| Compound | Space group | System | Method | Remark | Magnetic moment per atom [μB/atom] | lab value |
|---|---|---|---|---|---|---|
| Mo$_{3}$TaS$_{5}$Se$_{3}$ | P3m1 | +3% equibiaxial strain in (0001) | DFT-LDA | - | 0.00 | - |
| MnBr$_{2}$ | C2/m | -0.8% equibiaxial strain in (001) | HSEsol | - | 0.00 | - |
| TiWCo4 | F-43m | - | r²SCAN | - | 1.11 | - |
| FeNi | P4/mmm | - | BLYP | - | 1.49 | Fe0.5Ni0.5 (alloy, Fm-3m): saturation moment per atom = 1.69 μB (experimental value quoted from Swartzendruber et al.) |
| InNiCo$_{2}$ | I4/mmm | -1.2% equibiaxial strain in (001) | rVV10 | - | 0.81 | - |
| CuNa$_{2}$Ge$_{2}$O$_{6}$ | P2$_{1}$/c | - | GGA-PBEsol | - | 0.09 | - |
| CuCdCl$_{4}$ | I$\bar{4}$ | - | PBE+U | - | 0.16 | - |
| CrHf$_{3}$N$_{4}$ | C2/m | same cell size and shape as Ti$_{3}$CrN$_{4}$ | r²SCAN | - | 0.14 | - |
| BiMn | P6$_{3}$/mmc | P = 6 GPa | revTPSS | - | 1.67 | BiMn (NiAs type, P63/mmc) at ambient pressure: saturation moment per atom = 1.98 μB (annealed above 200 C) |
| FeKSSe | Cc | - | r²SCAN | not the ground state | 0.75 | - |
| MnCu$_{3}$KS$_{4}$ | P$\bar{4}$3m | +0.75% equibiaxial strain in (001) | GGA-PBEsol | - | 0.33 | - |
| Pt$_{2}$PdMn | P4mm | - | GGA-PBEsol | - | 1.03 | - |
| Co$_{3}$Pd | R$\bar{3}$m | -2.25% equibiaxial strain in (0001) | WC | - | 1.33 | - |
| MnLiNBr | P$\bar{6}$m2 | P = 4 GPa | vdW-DF-cx | - | 0.61 | - |
| AlNiCoMn | P4mm | - | GGA-PBE | - | 1.14 | AlNiCoMn (alloy, Pm-3m): saturation moment per atom = 1.175 μB (5 K, magnetisation isotherm to 50 kOe) |
| Co$_{3}$EuSi$_{2}$ | Imma | - | PBE+U | - | 1.08 | - |
| CrI$_{2}$ | P2$_{1}$ | +4.5% equibiaxial strain in (010) | PBE+D3(BJ) | - | 0.00 | - |
| MnSrCO$_{2}$ | Pmmm | +2% axial strain in the [100] direction | r²SCAN | - | 0.00 | - |
| calcite-type FeBO$_{3}$ | - | FM ordering | rSCAN | - | 1.00 | - |
| Mn$_{2}$LaGe$_{2}$ | I4/mmm | - | DFT-LDA | - | 0.71 | saturation moment per atom = 0.6 μB (ThCr2Si2 type, powder, 4.2 K, at 20 kOe, Faraday method) |
| TaVO4 | P-421m | on the lattice of TaNbO4 | DFT-LDA | - | 0.32 | - |
| SnNi$_{4}$Nb | F$\bar{4}$3m | same cell size and shape as ZrNi$_{4}$Sn | WC | doubtful: the smearing may have much effect on the result | 0.00 | - |
| V$_{2}$CN | P4/mmm | same cell size and shape as Ti$_{2}$CN | GGA-PBE | - | 0.03 | - |
| FeLi$_{2}$O$_{3}$ | Cmc2$_{1}$ | - | vdW-DF2 | - | 0.00 | - |